First-principles data

Q: What does PET-OMAD-S (machine-learned potential) give for Pb3 S2 Se2 Zn1 (space group I4/mmm, #139)?
A: The volume is 24.9 Å³/atom.

Task: estimate the DFT-PBE result for L1₂-ordered AgPt3.
Answer: volume 16.0 Å³/atom
When it is measured, the volume is 14.83 Å³/atom (diffraction).

Task: estimate the DFT-PBE result for Al1 As2 Ga1 (space group P-4m2, #115) (-1.6% isotropic strain within the (001) plane).
Answer: volume 23.4 Å³/atom

Task: estimate the PET-OMat-S (machine-learned potential) result for Au1 Pd1 Sn8 (space group C222, #21) (+1.5% isotropic strain within the (001) plane).
Answer: volume 26.1 Å³/atom